First-principles data

- SnGeSi6 [Cm]: PBE0@PBE computed lowest direct bandgap 1.857 eV
- Al2PAs [F-43m, no. 216], on the lattice of Ga2PAs: PBE0@PBE computed electronic band gap 2.71 eV
- tetragonal perovskite potassium niobium oxide, -2.25% uniaxial strain along [110]: LDA (remark: doubtful) effective mass of electrons 0.40 m₀
- EuH2 [Fm-3m]: PBEsol volume per atom 13.7 Å^3/atom; vs observed: EuH2 (Pnma): volume = 14.20 Å³/atom (diffraction)
- MgZnSe2 [P-4m2, no. 115], -0.5% biaxial strain in the (100) plane: PBEsol reciprocal of the direction-averaged inverse hole effective mass 0.335 m₀
- MgZn3O4 [Cm, no. 8], -2.4% biaxial strain in the (100) plane: rigid-ion Morse (force field) softest optical mode frequency at q = 0 (negative if unstable) 102.0 1/cm
- HfZr2NbO8 [Amm2]: PBE (remark: doubtful: a missing or small moment may come from starting with too little spin, or none) computed electronic band gap 0.00 eV
- Fe3Co2Ni [P-3m1]: PBE heat of formation -0.01 eV per atom
- InAlPAs [R3m, no. 160], +3% biaxial strain in the (0001) plane: PET-OMat-S (machine-learned potential) E_strained − E_unstrained 17.32 meV per atom, average in-plane stress (tensile positive) 3.550 GPa
- SrMgTi2O6 [I-42m, no. 121]: MACE-MPA-0 (machine-learned potential) (remark: without LO-TO splitting) maximum zone-center phonon frequency (no LO-TO splitting) 797 1/cm
- RuNiGeSi [Pm, no. 6]: SevenNet-0 (machine-learned potential) (remark: without LO-TO splitting) maximum zone-center phonon frequency (no LO-TO splitting) 345 1/cm
- CdZnS2 [P3m1, no. 156], +4.5% biaxial strain in the (11-20) plane: Stillinger-Weber (force field) E_strained − E_unstrained 35.47 meV per atom, average in-plane stress (tensile positive) 5.306 GPa
- Cd2SSe [Pmn2_1, no. 31]: r2SCAN volume per atom 27.1 Å^3/atom
- Al2SeS [P-6m2, no. 187]: PET-OMat-S+D3(BJ) (machine-learned potential) isotropic shear modulus μ (Hill approximation) 18.29 GPa, Hill Young's modulus EH 46.01 GPa, C11 97.38 GPa, C12 30.17 GPa, C13 11.29 GPa, C33 32.57 GPa
- BaW6O18 [P6mm, no. 183], -1.5% biaxial strain in the (0001) plane: r2SCAN electronic density of states near the Fermi level (within about 0.4 eV) 0.144 states/eV per atom
- BaCaHf2O6 [P4/mmm]: PBE effective mass of electrons 0.49 m₀
- Ag5CuSn2 [Pmm2]: r2SCAN lattice parameter along the a axis 4.733 Å, unit-cell parameter b 5.894 Å, lattice parameter c 5.189 Å, theoretical density 9.639 g/cm³, ⟨dNN⟩ 2.890 Å, smallest first-neighbour distance of tin 2.879 Å
- Mg5S3SeTe [Imm2, no. 44]: SCAN (remark: doubtful: it includes the strain energy of another functional's geometry) heat of formation -1.46 eV per atom
- MgZnSnGeO6 [R3, no. 146], at 6 GPa: RPBE reciprocal of the direction-averaged inverse hole effective mass 2.224 m₀
- PbSrZr2O6 [P4/mmm, no. 123]: SevenNet-l3i5 (machine-learned potential) heat of formation -2.78 eV per atom
- Hf3Ti3N4 [R32, no. 155], at 16 GPa: PBEsol electronic density of states near the Fermi level (within about 0.2 eV) 0.380 states/eV per atom
- tetragonal strontium stannate: r2SCAN (remark: doubtful: it includes the strain energy of another functional's geometry) heat of formation -2.50 eV per atom
- SnGe [C2/m, no. 12], +1.5% biaxial strain in the (010) plane: PBEsol (remark: doubtful) mean Fermi velocity ⟨vF⟩ 8.760 10⁵ m/s
- Ba2ZrRuO6 [P4/mmm, no. 123], on the lattice of Sr2ZrRuO6: r2SCAN ⟨dNN⟩ 2.167 Å, ⟨d⟩ from the Ba site to its 12 NNs 2.865 Å